CdSnO<sub>3</sub> [C2/m]
functional: DFT (PBE)
lattice constant a: 12.15 Å
lattice constant b: 3.301 Å
lattice constant c: 7.551 Å
density: 6.411 g/cm³
mean distance to the nearest neighbour: 2.082 Å
β of the conventional cell: 107.3 °
experiment: CdSnO3 (perovskite type, Pnma): density = 7.615 g/cm³ (X-ray cell volume)

TiW<sub>3</sub>Al<sub>2</sub>C<sub>2</sub> [P-3m1], substitutional O on the C site (site 1 of 3), 25% O
functional: DFT (PBEsol)
lattice constant a: 2.917 Å
lattice constant c: 28.06 Å
mean distance from the doped site to its 6 nearest neighbours: 2.189 Å
change in volume per atom: -1.268 %

Mg<sub>2</sub>Zn<sub>3</sub>O<sub>5</sub> [R3m]
functional: DFT (PBEsol)
lattice constant a: 3.232 Å
lattice constant c: 39.31 Å

Pb<sub>3</sub>ZrTi<sub>2</sub>O<sub>9</sub> [P4mm], substitutional Fe on the Ti site (site 2 of 2), 1 in 4
functional: DFT (PBE)
lattice constant a: 3.945 Å
lattice constant c: 13.32 Å
mean distance from the doped site to its nearest neighbour: 1.698 Å
change in volume per atom: -3.791 %

SrCu2Ge2 [I4/mmm]
functional: DFT (PBEsol)
lattice constant a: 4.219 Å
lattice constant c: 10.18 Å
density: 6.600 g/cm³
mean distance to the nearest neighbour: 2.614 Å
shortest distance between two atoms: 2.454 Å
experiment: a = 4.28, c = 10.31 Å

Sn<sub>3</sub>SiGe<sub>4</sub> [P3m1], substitutional Sb on the Ge site (next to 1 Ge and 3 Si), 6.25% Sb
functional: DFT (PBEsol)
lattice constant a: 4.249 Å
lattice constant c: 13.84 Å
mean distance from the doped site to its 4 nearest neighbours: 2.690 Å
change in volume per atom: 1.667 %

GeS<sub>2</sub> [C2/m], substitutional Al on the Ge site, 1 in 12
functional: r2SCAN+D3(BJ)
lattice constant a: 10.78 Å
lattice constant b: 5.849 Å
lattice constant c: 5.806 Å
mean distance from the doped site to its 4 nearest neighbours: 2.256 Å
change in volume per atom: -0.561 %

Al<sub>4</sub>AsPSb<sub>2</sub> [Pm], substitutional Sn on the Sb site (site 2 of 2), 1 in 8
functional: DFT (PBE)
lattice constant a: 5.961 Å
lattice constant b: 4.121 Å
lattice constant c: 8.425 Å
mean distance from the doped site to its 4 nearest neighbours: 2.652 Å
change in volume per atom: -0.076 %

Zr2TiGeO8 [Pmmm]
functional: DFT (PBE)
lattice constant a: 3.112 Å
lattice constant b: 6.656 Å
lattice constant c: 6.768 Å

InGaPAs [R3m], substitutional Si on the P site, 1 in 7
functional: DFT (PBE)
lattice constant a: 4.139 Å
lattice constant c: 20.41 Å
mean distance from the doped site to its 4 nearest neighbours: 2.516 Å
change in volume per atom: 0.606 %

CdZn3SeSTe2 [Cm], Br dopant on a S site (Br_S), substituted fraction x = 1/4
functional: DFT (PBE)
lattice constant a: 8.617 Å
lattice constant b: 8.614 Å
lattice constant c: 6.023 Å
mean distance from the doped site to its 4 nearest neighbours: 2.893 Å
change in volume per atom: 3.437 %

In<sub>2</sub>GaSb<sub>3</sub> [I-4m2], substitutional Cd on the Ga site, 1 in 5
functional: DFT (PBE)
lattice constant a: 4.615 Å
lattice constant c: 19.53 Å
mean distance from the doped site to its 4 nearest neighbours: 2.857 Å
change in volume per atom: 0.835 %